DFT results

orthorhombic CaGa2O4 (monocalcium gallate) [Pna21] by r2SCANh => formation enthalpy -2.48 eV/atom
cubic plumbous fluoride by r2SCANh => lattice parameter along the a axis 5.913 angstrom; vs experiment: a = 5.93 Å (β, fluorite, 298 K)
rock-salt europium monoselenide [Fm-3m] by B3LYP => spin moment at the Eu site 6.92 Bohr magnetons; vs experiment: ordered moment 6.96 μB (NaCl type, for Eu, extrapolated to 0 K)
CuV2S4 [Fd-3m] by MS2 => magnetization M 0.27 μ_B/atom
seligmannite CuPbAsS3, single point on the r2SCAN geometry by an optimally tuned hybrid with spin-orbit coupling => calculated energy band gap 1.36 eV; vs experiment: band gap 1.33 eV (295 K)
hexagonal perovskite Nb4Ba5O15 by optB88-vdW => atomic volume 14.5 Å³ per atom; vs experiment: volume 14.28 Å³/atom (298 K, diffraction)
LaCuOSe [P4/nmm] by B3LYP => calculated energy band gap 2.87 eV; vs experiment: band gap 2.82 eV (tetragonal, direct)
sphalerite (zinc monosulfide) by r2SCAN+D3 => highest zone-center phonon frequency with LO-TO splitting 348 1/cm, long-wavelength LO phonon frequency ωLO 348 1/cm; vs experiment: zone-centre LO phonon 352 cm⁻¹ (cubic, 300 K)
orthorhombic CuSe3Br [Pmna] by DFT (PBE) => bulk modulus 17 GPa
Eu3Fe5O12 [Ia-3d] by revPBE => lattice parameter along the a axis 12.671 angstrom; vs experiment: a = 12.498 Å (garnet)
Ni3Sn-type CdMg3 by DFT (r2SCAN) => shear sound velocity 2.66 km/s
zinc-blende GaSb [F-43m] by AM05 => atomic volume 28.7 Å³ per atom
ε-tellurium(IV) iodide by rVV10 => atomic volume 42.4 Å³ per atom
Heusler GaMnRu2 [Fm-3m] by r2SCAN+D3 => formation enthalpy -0.35 eV/atom
K4Si23 [Pm-3n] by revPBE => formation enthalpy 0.00 eV/atom
MgNi3C [Pm-3m] by optB88-vdW => formation enthalpy -0.15 eV/atom
spinel CdFe2O4 [Fd-3m], on the r2SCAN+U structure by G0W0 from r2SCAN => calculated energy band gap 2.83 eV; vs experiment: band gap 2.3 eV
monoclinic CdBiO2Cl [P21/m] by MS2 => atomic volume 19.0 Å³ per atom; vs experiment: volume 18.65 Å³/atom (293 K, diffraction)
Rb2CuVS4 [Fddd], on the r2SCAN+rVV10 structure by PBEsol-1/2 => calculated energy band gap 1.81 eV
Be [P63/mmc] by SCAN => lattice parameter along the a axis 2.269 angstrom, unit cell dimension c 3.554 angstrom; vs experiment: a = 2.27, c = 3.59 Å (hcp, 298 K)
osbornite (titanium(III) nitride) by r2SCAN, harmonic (remark: the same as without the splitting, since it is a metal in r²SCAN) => highest zone-center phonon frequency with LO-TO splitting 522 1/cm
monoclinic P2Se5 (diphosphorus pentaselenide) [P21/c] by LAK => formation enthalpy -0.03 eV/atom
antifluorite dimagnesium silicide by PBE+D3 => highest zone-center phonon frequency with LO-TO splitting 354 1/cm, long-wavelength LO phonon frequency ωLO 354 1/cm; vs experiment: zone-centre LO phonon 350 cm⁻¹ (300 K, free-carrier Drude term subtracted, dispersive Fourier reflection spectroscopy)
Heusler Ru2TiSn [Fm-3m] by r2SCAN0 => calculated minimum direct energy gap 1.45 eV
ferroelectric lithium metatantalate by r2SCAN+D4 => atomic volume 10.4 Å³ per atom; vs experiment: volume 10.56 Å³/atom (diffraction)
blythite (Mn5Si3O12) by HSEsol => formation enthalpy -2.44 eV/atom
Na5Al3F14 [P4/mnc] by vdW-DF3-opt2 => formation enthalpy -3.39 eV/atom; vs experiment: formation enthalpy -7581.4 kJ/mol (chiolite, single crystal, 298.15 K, solid-electrolyte emf)
monoclinic CaTe2O5 [P21/c] by hybrid DFT (HSE06) => static k value 12.1; vs experiment: CaTe2O5 (phase not stated): static permittivity 19.3 (ceramic, at 10 GHz)
inverse spinel cobalt gallate [Imma], at the r2SCAN+U geometry by G0W0 from r2SCAN => calculated energy band gap 2.20 eV; vs experiment: CoGa2O4 (spinel, Fd-3m): optical gap 3.55 eV (single crystal, ellipsometry)
tetragonal Au2Er [I4/mmm] by PBE0 => lattice parameter along the a axis 3.687 angstrom, unit cell dimension c 8.968 angstrom; vs experiment: a = 3.662, c = 8.92 Å (MoSi2 type)
alpha-potassium acid fluoride [I4/mcm] by HSEsol (remark: the highest polar mode's) => long-wavelength transverse optical (TO) phonon frequency 1494 1/cm
RTA (RTA) by r2SCAN0 => calculated energy band gap 6.07 eV